Simulation summary

formula, space group, theory, remark, result, measured
VLiCs2S4, "Fddd, orthorhombic", r2SCAN, -, formation enthalpy -1.42 eV atom⁻¹, -
orthorhombic SZO, "Pnma, orthorhombic", G₀W₀@r²SCAN (with r²SCAN's spin-orbit coupling added), -, "calculated lowest direct G₀W₀ quasiparticle gap including SOC 5.96 eV; calculated Eg,dir − Eg (G0W0+SOC) 0.03 eV", -
HfZrO4 (HZO), "P2_1, monoclinic", GW (G₀W₀@r²SCAN), -, calculated E_gap 6.09 eV, -
TaO(AsO4), P4/n, r2SCAN, without LO-TO splitting, highest-frequency Γ mode without LO–TO splitting 990 cm^-1, -
WSb2O6, "Pc, monoclinic", "at 0 K, r²SCAN", -, largest clamped electro-optic coefficient 17.33 pm/V; maximum clamped electro-optic figure of merit n³r 245.2 pm/V; maximum clamped n³r/ε (ε along the applied field) 6.88 pm/V, -
LaSeF (lanthanum fluoride selenide), "P6_3/mmc, hexagonal", HSE06, -, calculated minimum direct band gap 2.63 eV, "band gap 2.81 eV (powder, diffuse reflectance)"
Na2ZrCl6 (sodium zirconium chloride), "P2_1/c, monoclinic", r2SCAN, -, atomic volume 25.6 Å³/atom, -
CrSI, P42/mmc, r²SCAN+rVV10, -, theoretical density 4.84 g/cm3; cohesive energy (E_coh) 3.59 eV atom⁻¹, -
Ge3TeI2Br2, "C2, monoclinic", r2SCAN, -, theoretical density 4.71 g/cm3; formation energy with respect to competing phases 40 meV/atom; cohesive energy (E_coh) 2.70 eV atom⁻¹, -
Na2TeO4 (disodium tellurate), "Pbam, orthorhombic", r2SCAN, -, low-frequency dielectric constant 9.2, -
CaTlI3, "Cmcm, orthorhombic", optB86b-vdW, -, formation enthalpy -1.26 eV atom⁻¹, -
GaRuTh, "P-62m, hexagonal", r2SCAN, -, theoretical density 11.07 g/cm3; cohesive energy (E_coh) 5.67 eV atom⁻¹; DOS at EF 0.662 per eV per atom, -
HfTiS4, P-3m1, r²SCAN+D4, -, atomic volume 21.2 Å³/atom, -
In2ScNaF6, "Fm-3m, cubic", the Bethe-Salpeter equation (on r²SCAN's bands), -, S1 exciton binding energy (BSE) 0.517 eV; splitting between the lowest singlet and the lowest bright exciton 78 meV; total oscillator strength f_tot of the first bright exciton 10.13 per nm³; lowest bright exciton oscillator strength for optimally polarised light 10.1 per nm³, -
Ag5KSe, "P-3, trigonal", "r²SCAN+rVV10, from the Fermi surface", -, directionally averaged Drude plasma energy 4.26 eV, -
ScYSe2, "P-3m1, trigonal", r2SCAN, -, theoretical density 5.38 g/cm3; formation energy with respect to competing phases 52 meV/atom; cohesive energy (E_coh) 5.17 eV atom⁻¹; DOS at EF 0.58 per eV per atom, -
LaSe2 (lanthanum diselenide), "P2_1/c, monoclinic", Boltzmann equation in r²SCAN+rVV10, -, "r²SCAN+rVV10 κl,avg at T = 300 K 2.60 W/m·K; lattice contribution to the thermal conductivity along the least conducting axis at 300 K, calculated by solving the BTE with the r²SCAN functional 2.32 W/m·K; Wigner coherence term as a fraction of the total lattice thermal conductivity at 300 K (r2SCAN, Boltzmann transport) 6 %; r2SCAN BTE mode-averaged phonon linewidth normalized by frequency at 300 K 1.3 %; κph anisotropy ratio (max/min, 300 K, r2SCAN-BTE) 1.16", -
LiNbO3-type magnesium metatitanate, -, r2SCAN, -, maximum speed of sound in any direction 9.35 km/s, -
ZrTe3 (zirconium tritelluride), "P2_1/m, monoclinic", r²SCAN+rVV10, -, current spin polarisation (positive for majority spin) 0.0 %, -
LaAgTa2O7, I-4m2, r2SCAN, -, net magnetization 0.00 μ_B/atom, -
ZrAl4C4, P-3m1, r2SCAN, -, bulk elastic modulus 185 GPa, -
InPb2LiS4, "C2/m, monoclinic", r²SCAN+rVV10, -, low-frequency dielectric constant 41.7, -
La2C2I, "Pnma, orthorhombic", r2SCAN, -, current spin polarisation (positive for majority spin) 0.0 %; lowest Drude plasma frequency in any crystal direction 0.66 eV; maximum plasma frequency over all directions 4.08 eV; ρ0λ 37.7 10⁻¹⁶ Ω m²; ρλ along the best axis 17.9 10⁻¹⁶ Ω m²; ρλ figure of merit along the least favorable axis 183.4 10⁻¹⁶ Ω m², -
TlNiO3 (thallium nickelate), "R3, rhombohedral", r²SCAN+U, -, calculated minimum direct band gap 0.50 eV, -